Hf5ZrS3 (R3) was studied in r²SCAN, where its volume equals 19.5 Å³/atom.
Within r²SCAN, YLa₂O₂ (I4/mmm, #139) (+1.2% [100] uniaxial strain) is found to have a volume of 29.6 Å³/atom.
Within r²SCAN, In₄HgP₄Se (R3m, #160) is found to have a volume of 26.4 Å³/atom.
C₂H₄P₄ (Cc, #9) was studied in r2SCAN+D3(BJ), where its volume equals 16.2 Å³/atom.
Within HSEsol, AlSnMg₆ (P4/mmm, #123) is found to have a volume of 21.2 Å³/atom.
Within PET-OMAD-S (machine-learned potential), Hf3Ga2 (P4/mbm) (+1% biaxial strain in the (001) plane) is found to have a volume of 19.0 Å³/atom.
Within revTPSS, NbRuIrCu (Pmmm) (+2.4% biaxial strain in the (001) plane) is found to have a volume of 14.4 Å³/atom.
Within mBEEF, Co₄NiTa (F4̄3m, #216) (remark: doubtful) is found to have a volume of 11.7 Å³/atom.
Zr₃HfO₈ (R3̄m, #166) was studied in r²SCAN, where its volume equals 10.9 Å³/atom.
Within PBEsol, Al4CO4 (Cmc21) (-0.5% uniaxial strain along [100]) is found to have a volume of 12.5 Å³/atom. As measured, unstrained Al4CO4 (Cmc21) has a volume of 12.46 Å³/atom (diffraction).
Within PBEsol, PbVO₂ (R3̄m, #166) (parallel spin configuration) is found to have a volume of 14.2 Å³/atom.
Sr2Au3Ag4 (Fmmm) (+0.75% uniaxial strain along [001]) was studied in MACE-MPA-0 (machine-learned potential), where its volume equals 22.5 Å³/atom.
LiAlSiGeO6 (P2) (+1% biaxial strain in the (010) plane) was studied in PET-OMat-S (machine-learned potential), where its volume equals 14.3 Å³/atom.
Within PET-MAD-S 1.6 (machine-learned potential), NaFeAlH6 (P312) (+0.75% biaxial strain in the (0001) plane) is found to have a volume of 9.0 Å³/atom.
Nb2Hf2S7Te (Pm) was studied in rVV10, where its volume equals 22.4 Å³/atom.
Within MS-B86bl, AgPt₅ (P4/mmm, #123) is found to have a volume of 15.2 Å³/atom.